Calculated properties

MoPtSe4 (P2/m) | LDA | calculated band gap: 0.00 eV
ClP$_{2}$SrTa (Ima2) | LAK | N(E) within ~0.2 eV of E$_{F}$: 0.161 states/eV per atom
AsGeLaPt$_{2}$ (Pmm2) | PBEsol | calculated band gap: 0.00 eV
anatase-type SnO2 (I41/amd) | LDA | unit-cell edge length a: 3.979 Å | lattice parameter c: 10.21 Å | density: 6.194 g/cm³ | average distance from each atom to its closest neighbor: 2.047 Å | shortest O–neighbor distance in the first coordination shell: 2.047 Å | maximum first-shell bond length around oxygen: 2.072 Å; vs experiment: SnO2 (phase not stated): density = 6950 kg/m³ (tetragonal)
magnesium telluride (F$\bar{4}$3m) | HSE06 | calculated smallest direct gap: 3.191 eV; vs experiment: band gap = 3.6 eV
CoFe (Pm$\bar{3}$m), [111] axis strained uniaxially by +1% | rSCAN | net magnetic moment μ: 2.41 μB per atom; vs experiment: unstrained CoFe (Pm-3m): saturation moment per atom = 2.4 μB (nearly complete atomic order)
SnTe$_{2}$Zn, freestanding sheet, biaxially strained in plane by +3% | PET-MAD-S 1.6 (machine-learned potential) (remark: without LO-TO splitting) | highest Γ-point phonon frequency: 198 cm-1
GaN$_{2}$Sc (P3m1), (11$\bar{2}$0)-plane biaxial strain: -1% | PBE | total energy per atom referenced to zero strain: 1.974 meV/atom | direction-averaged in-plane stress σ$_{ip}$ (positive for tension): -2.252 GPa
Ir$_{2}$Pd (I4/mmm), +1.6% equibiaxial strain in (001), other strain components zero | PBEsol | average distance from each atom to its closest neighbor: 2.689 Å | shortest Pd–neighbor distance in the first coordination shell: 2.764 Å | maximum first-shell bond length around palladium: 2.791 Å
Ca$_{3}$N$_{4}$SrZn$_{2}$ (Amm2), (001)-plane biaxial strain: -0.75% | r2SCAN | CBM effective mass: 1.25 m₀
AgIn (C2/m), (001)-plane biaxial strain: +1.5% | PBEsol | N(E) within ~0.2 eV of E$_{F}$: 0.329 states/eV per atom | Fermi velocity averaged over the Fermi surface: 11.78 10⁵ m/s | direction-averaged in-plane stress σ$_{ip}$ (positive for tension): 1.300 GPa
In$_{6}$SSe$_{5}$, freestanding sheet | PBE | calculated smallest direct gap: 1.825 eV
SiSn (P3m1), (11$\bar{2}$0)-plane biaxial strain: +2% | LAK | N(E) within ~0.2 eV of E$_{F}$: 0.135 states/eV per atom
Ga$_{5}$InSe$_{6}$ (Cm) | r²SCAN+rVV10 | calculated smallest direct gap: 1.228 eV
β-Si3N4 (P63/m), -1.2% uniaxial strain along [1-100] | PBEsol | mean strain normal to the load axis: 0.337 %
GePSe$_{3}$ (P2$_{1}$/c) | PBE | CBM effective mass: 0.74 m₀